Computed values

Calculations on the Co-Ni compound CoNi5 (P4/mmm) with HSEsol yield a calculated band gap of 0.00 eV.
Calculations on HgGaS2 (I4/mcm) (on the lattice of InGaS2) with sX-LDA yield a calculated band gap of 0.00 eV.
With HSE06, we obtain for InGaN2 (R-3m) (-0.8% biaxial strain in the (10-10) plane) a calculated band gap of 1.76 eV. Experimentally, In0.5Ga0.5N (alloy, wurtzite, P63mc) has a band gap of 1.75 eV (film, 295 K, optical absorption).
Calculations on ordered PtZr0.5Ti0.5S2Se2 (C2/m) with HISS yield a calculated band gap of 1.06 eV.
Calculations on the lead tin zinc sulfide PbSn2ZnS4 (Cm) (-3% biaxial strain in the (100) plane) with PBEsol+U yield a calculated band gap of 0.72 eV.
Calculations on the magnesium cadmium oxide Mg6CdO7 (Immm) with r2SCAN yield a calculated band gap of 3.23 eV.
With HSE06, we obtain for KAlSiO4 (I-4) a calculated band gap of 6.47 eV.
With HSE06, we obtain for ordered Ba0.5Sr0.5MoO4 (Pm) (+0.8% biaxial strain in the (100) plane) a calculated band gap of 5.64 eV. In the lab, Ba0.5Sr0.5MoO4 (alloy, I41/a) shows a band gap of 4.71 eV (nanostructure, UV-visible absorption).
Calculations on CuAl2Se3I (Cm) with r2SCAN yield a calculated band gap of 1.60 eV.
Calculations on the calcium lead hafnium oxide CaPbHf2O6 (Imm2) (+1% biaxial strain in the (100) plane) with MS2 yield a calculated band gap of 3.36 eV.
With LAK, we obtain for the rubidium yttrium iodide Rb3YI6 (R-3) a calculated band gap of 3.92 eV.
With HSE06, we obtain for the La-Mg-Ag-In compound LaMgAg2In2 (P-3m1) a calculated band gap of 0.00 eV.
Calculations on Ga4Te3Se3 (P1) with HISS yield a calculated band gap of 2.41 eV.
With LDA, we obtain for CaCd2P2 (P-3m1) a calculated band gap of 0.65 eV. As measured, CaCd2P2 (P-3m1) has a band gap of 1.58 eV (powder, photoluminescence).
With HSE12+SOC, we obtain for the strontium titanium aluminum oxide Sr2TiAlO6 (Fm-3m) a calculated band gap of 0.00 eV.
With HSE12+SOC, we obtain for WRh4Al3 (P4/mmm) a calculated band gap of 0.00 eV.
With HSE06, we obtain for NbMo (Cmmm) a calculated band gap of 0.00 eV.
With HSE06+D3, we obtain for InCl2Br (C2/m) (+4.5% shear strain between [010] and [001]) a calculated band gap of 4.35 eV.
Calculations on the indium tin sulfide In2SnS (I-42d) (on the lattice of In2SnSe) with M06-SX yield a calculated band gap of 0.00 eV.
With HSE06, we obtain for the Mg-Hf-Zr-In compound Mg6HfZr2In3 (C2/m) a calculated band gap of 0.00 eV.
Calculations on ordered FeAl0.75Ga0.25Ge (I4mm) with PBEsol+SOC yield a calculated band gap of 0.00 eV.
With r2SCAN, we obtain for the Pd-Au-Zn compound Pd2AuZn3 (P4/mmm) a calculated band gap of 0.00 eV.
Calculations on CsCu2BiCl6 (R-3) (-1% uniaxial strain along [0001]) with RS-DDH yield a calculated band gap of 4.55 eV.
Calculations on Sr2CN2F2 (P-3m1) (+1% uniaxial strain along [1-100], other dimensions held) with GLLB-SC yield a calculated band gap of 7.30 eV.